1. O1-nickel dioxide in P-3m1, 2D form, 3 layers: HSE03 E_vac − E_VBM 9.36 eV
2. CdHgZn2SeS3 in Pm: MACE-MPA-0+D3(BJ) (machine-learned potential) E_form -0.58 eV atom⁻¹
3. ordered CdS0.5Se0.5 in Pmn2_1, neutral selenium-on-sulfur antisite, 32-atom cell, from the pure elements: DFT (LDA) formation energy E_f 0.29 eV
4. ordered CrBr0.5Cl2.5, 2D form: DFT-PBEsol (remark: doubtful: the cell and its end members may not have kept one structure) mixing energy relative to isostructural CrBr3 and CrCl3 sheets 1.792 meV/atom
5. Zn2CdSSe2 in P1: LAK (remark: doubtful: it includes the strain energy of another functional's geometry) E_form -0.91 eV atom⁻¹
6. RuCuAl4 (100) in I422, 11.9 Å film: DFT-r2SCAN density of states N(E) averaged over approximately EF ± 0.2 eV 0.434 states/eV per atom
7. HfSnGe2O8 in C222: DFT-PBE average distance from Hf to its 6 nearest neighbors 2.061 Å
8. cubic tungsten trioxide, neutral tungsten vacancy, 32-atom cell, W-rich: vdW-DF (remark: doubtful: it includes the strain energy of another functional's geometry) formation energy E_f 17.23 eV
9. Ge5Sn in I-4m2, antimony substituting for tin, 1 in 5: DFT-r2SCAN (remark: doubtful) density of states N(E) averaged over approximately EF ± 0.4 eV 0.130 states/eV per atom
10. Ag2GaAlO4 in P-3m1, (11-20) surface, 6.0 Å film: DFT-PBE E_vac − E_VBM 5.66 eV
11. ordered Ge0.5Si0.5O2 in P2_1: SevenNet-0 (machine-learned potential) polycrystalline shear modulus in the Voigt-Reuss-Hill approximation 28.55 GPa, isotropic Young's modulus in the Voigt–Reuss–Hill (VRH) scheme 51.50 GPa, Poisson's ratio (Hill) -0.098, polycrystalline longitudinal sound velocity 4.221 km/s, transverse acoustic velocity vT in polycrystalline form 3.115 km/s, θD from the mean sound velocity 400.6 K
12. Ru (ruthenium), (10-10)-oriented slab, about 12 Å thick: DFT-PBEsol density of states N(E) averaged over approximately EF ± 0.2 eV 1.145 states/eV per atom
13. CoNiGeSi in P21: WC (remark: doubtful: it includes the strain energy of another functional's geometry) E_form -0.39 eV atom⁻¹
14. NiCuAl3 (11-20) in P3m1, 4.1 Å film: DFT-PBE work function 4.63 eV
15. Al2AsSb in R3m: PET-OMat-S (machine-learned potential) (remark: without LO-TO splitting) ω_max(Γ) 349 cm⁻¹
16. zircon-type YAsO4 in I41/amd, (110) surface, 7.5 Å film: HSE06@PBE electron affinity (EA) 3.37 eV
17. LaSi2TaO8 in I-4m2: SevenNet-0 (machine-learned potential) average volume per atom 12.1 Å³/atom
18. InPS4 in I-4, neutral indium vacancy, 30-atom cell: PBEsol+D3(BJ) net spin magnetic moment per cell 1 μB, highest spin moment of any atom 0.353 μB
19. NbRu3Al2 in Cmmm, neutral boron in an interstitial position, 24-atom cell: DFT-PBEsol density of states N(E) averaged over approximately EF ± 0.4 eV 0.191 states/eV per atom
20. Ge3Bi2Te6 in Cm, aluminum substituting for germanium (site 2 of 3), 1 in 9: rVV10 density of states N(E) averaged over approximately EF ± 0.4 eV 0.229 states/eV per atom
21. PbZrO3 in P4mm: DFT-PBEsol average volume per atom 14.4 Å³/atom [experiment: PbZrO3 (Pbam): volume 14.25 Å³/atom (300 K, diffraction)]
22. InAs (indium arsenide), (110) slab, 4.3 Å film: DFT-HSE06 calculated VBM–CBM gap 2.18 eV [experiment: bulk InAs (sphalerite, F-43m): band gap 0.36 eV (at Γ)]
23. SbI3F8 in P-1: SevenNet-0+D3(BJ) (machine-learned potential) average volume per atom 21.6 Å³/atom
24. β-germanium nitride: DFT (LDA) (remark: doubtful: it includes the strain energy of another functional's geometry) E_form -0.43 eV atom⁻¹ [experiment: Ge3N4 (phase not stated): formation enthalpy -65.3 kJ/mol (298 K)]